Calculated properties

Crystal, Symmetry, System, Method, Remark, Result, measured
wadsleyite (Mg₂SiO₄), "Imma, no. 74", "In(Si) defect, 1 out of 4", r²SCAN, -, net spin moment of the cell 1 μB; largest spin moment on one atom 0.591 μB, -
tetragonal Ga1 Hf1 Pd1 Ru1, "I4̄m2, no. 119", "(100) facet, 4.2 Å thin film", HSEsol, -, calculated band gap 0.0 eV, -
orthorhombic Hf1 Sc3, "Pmmn, no. 59", -, LDA, doubtful: it includes the strain energy of another functional's geometry, formation energy 0.1 eV per atom, -
WMo2Cr, P4mm, -, HSE, -, density of states within about 0.2 eV of the Fermi level 0.324 states/eV per atom; mean Fermi velocity 4.589 10⁵ m/s, -
tetragonal Cu1 Pd2, "I4/mmm, no. 139", "(001) facet, 11.0 Å thin film", HSE, doubtful: it includes the strain energy of another functional's geometry, surface energy 1.5 J/m², -
rhombohedral Al1 As6 Ga6 Sb1, "R3m, no. 160", "neutral Sbᵢ defect, 42-atom host supercell, chemical potentials taken from the elemental phases", r²SCAN, doubtful: it includes the strain energy of another functional's geometry, formation energy 4.5 eV, -
monoclinic Br1 H1 K2 S1, "P2₁/m, no. 11", -, GGA-PBEsol, -, lattice constant a 6.537 Å; lattice constant b 4.791 Å; lattice constant c 8.848 Å, -
Ba2 Ge1 Pd1, -, "slab cut parallel to the (112̄0) plane, thickness: approx. 9 Å, indexing: ordered cell, substitution: Pt for outermost Pd", GGA-PBEsol, -, mean distance to the nearest neighbour 2.825 Å; height between the outermost atoms 6.877 Å; distance from a replaced site to the nearest atom of the rest of the film 2.492 Å, -
H2Cd2SO6, C2/c, "Ga substituting for Cd, 1 in 8", GGA-PBEsol, -, substitution energy 0.6 eV, -
tetragonal Cl6 Cs2 Fe1 Na1, "I4/mmm, no. 139", -, GGA-PBEsol, -, largest spin moment on one atom 3.900 μB, "Cl6 Cs2 Fe1 Na1 (Fm-3m): ordered moment = 3.4 μB (for Fe, 1.5 K, neutron powder diffraction)"
orthorhombic Ge2 Pd2 Pt1, "Cmc2₁, no. 36", -, vdW-DF-cx, -, density of states within about 0.2 eV of the Fermi level 0.352 states/eV per atom, -
Y2CuSe, Cmcm, "(100) surface, 15.4 Å film", HSE, -, work function 2.9 eV, -
tetragonal Au4 Ti3 Zr1, "P4mm, no. 99", "Nb(Zr) defect, 1 out of 4", GGA-PBEsol, -, substitution energy 0.7 eV, -
RhPt3Zn4, P4/mmm, -, SOGGA, -, density of states within about 0.4 eV of the Fermi level 0.248 states/eV per atom, -
tetragonal S4 Sc1 Y4, "I4/m, no. 87", "(110) facet, 11.9 Å thin film", HISS, -, density of states within about 0.2 eV of the Fermi level 0.547 states/eV per atom, -
tetragonal Cr5 V3, "P4/mmm, no. 123", "(110) facet, 10.1 Å thin film", r2SCAN+rVV10, -, work function 4.9 eV, -
rhombohedral B2 O6 Pb1 Zr1, "R3̄, no. 148", "Ga(Pb) defect, 1 out of 7", r2SCAN+rVV10, -, net spin moment of the cell 1 μB; largest spin moment on one atom 0.404 μB, -
Mg3RhZn8, Cm, "neutral Zn vacancy (site 1 of 4), 36-atom cell", GGA-PBEsol, -, density of states within about 0.4 eV of the Fermi level 0.272 states/eV per atom, -
monoclinic Sr1 Te2, "C2/c, no. 15", -, rev-vdW-DF2, -, calculated band gap 0.2 eV, -
tetragonal Nb15 Re1 Rh16, "I4/mmm, no. 139", -, r2SCAN+SOC, -, density of states within about 0.4 eV of the Fermi level 0.756 states/eV per atom, -
monoclinic Al1 Ga1 Pt1 Si1 Sr1, "C2, no. 5", -, HSE, -, density of states within about 0.4 eV of the Fermi level 0.305 states/eV per atom, -
orthorhombic Pb5 Se2 Te3, "Immm, no. 71", "(100) facet, 6.7 Å thin film", r²SCAN, "doubtful: the cells may differ in a second way, such as a distortion that only some of them made, so their differences needn't come from the stated change", electron affinity 4.1 eV, -
orthorhombic O2 Zr1, "Pbcn, no. 60", -, rigid-ion Morse (force field), -, bulk modulus 247 GPa, "O2 Zr1 (O2 Zr1 type, 7-coordinated, P21/c): bulk modulus = 210 GPa"
Fr2MgF4, I4/mmm, "(100) surface, 8.4 Å film", r²SCAN, -, ionization potential 6.2 eV, -